First-principles data

At the GAM level, OsCsF6 (R-3) (+1.5% [1-100] uniaxial strain) shows a largest spin moment on one atom of 2.206 μB, an energy relative to the unstrained cell of 0.388 meV/atom and a uniaxial stress, positive in tension of 0.452 GPa.
At the r2SCAN level, PbThK2SeS3 (Pm) shows a static permittivity of 18.2.
At the HSE06 level, TiZr2S2Se4 (P3m1) shows a calculated band gap of 0.64 eV.
At the PBEsol level, MgZnSe2 (I-42d) shows a hole mass (harmonic mean over directions) of 0.350 m_e, a shear modulus (Hill average) of 20.15 GPa, a Young's modulus (Hill average) of 53.92 GPa, an elastic constant C11 of 72.58 GPa and an elastic constant C12 of 46.84 GPa.
According to HISS, Zn4HgS2Se3 (R3m) (remark: without LO-TO splitting) has a top optical phonon of 340 cm⁻¹.
At the HISS+SOC level, Pb2Sn2S3Se (Pmmm) (remark: doubtful: the cell and its end members may not have kept one structure) shows an energy of mixing from Pb4S3Se and Sn4S3Se in the Pmmm structure of 7.975 meV/atom.
At the HSE06 level, Al4In3P4As3 (R3m) (external pressure of 4 GPa) shows a change in volume of -4.737 %.
At the PET-MAD-S 1.6 (machine-learned potential) level, AgPtMo5Nb (Pmm2) shows an energy of formation of 0.10 eV per atom.
At the r2SCAN+D3(BJ)-ATM level, SOCl2 (P21/m) shows a hole mass (harmonic mean over directions) of 2.962 m_e.
According to PBEsol, NiRuP (F-43m) has a density of states within about 0.4 eV of the Fermi level of 0.528 states/eV per atom and a highest zone-centre vibration of the computed cell of 428.5 cm⁻¹.
According to mBJ, Ga2ZnO4 spinel (-1.5% [110] uniaxial strain) has a calculated smallest direct gap of 4.646 eV.
At the MS1 level, PtSi (P4/nmm) shows a volume of 14.2 Å³ per atom. Measurements on PtSi (Pnma) find a volume of 14.95 Å³/atom (diffraction).
At the PET-OMat-S (machine-learned potential) level, Ti2ZrYP2 (I4mm) shows an energy of formation of -1.12 eV per atom.
At the HSEsol level, InAg5 (P-62m) shows a density of states within about 0.2 eV of the Fermi level of 0.232 states/eV per atom.
According to r2SCAN+SOC, InAu4Ag2 (Cm) has a volume of 17.8 Å³ per atom.
According to r2SCAN, In2Al2As3Bi (Pmm2) (remark: without LO-TO splitting) has a top optical phonon of 344 cm⁻¹.
At the r2SCAN level, ZrPbO3 (Ima2) (remark: without LO-TO splitting) shows a top optical phonon of 772 cm⁻¹.
At the r2SCAN level, Al3Co5FeSi3 (Imm2) (remark: doubtful) shows an energy of formation of -0.49 eV per atom.
According to PBEsol+SOC, GaCuLaCa (F-43m) has a density of states within about 0.2 eV of the Fermi level of 0.700 states/eV per atom.
According to PET-MAD-S 1.6 (machine-learned potential), chalcopyrite TlCuTe2 (-0.5% (001) biaxial strain) (remark: without LO-TO splitting) has a top optical phonon of 180 cm⁻¹.
At the HSE06 level, full-Heusler InCo2Fe shows a density of states within about 0.2 eV of the Fermi level of 0.504 states/eV per atom, a spin polarisation near the Fermi level of -55.22 % and a largest spin moment on one atom of 3.349 μB.
At the r2SCAN level, AlPO4 (P21) (+2.4% (001) biaxial strain) (remark: without LO-TO splitting) shows a top optical phonon of 1266 cm⁻¹.
At the AM05 level, GaPSSe3 (P1) shows a mean electron mass of 0.81 electron masses.
At the PBEsol level, InCu2Ca (Fm-3m) shows a lowest optical phonon at the zone centre (negative if imaginary) of 74.89 cm⁻¹.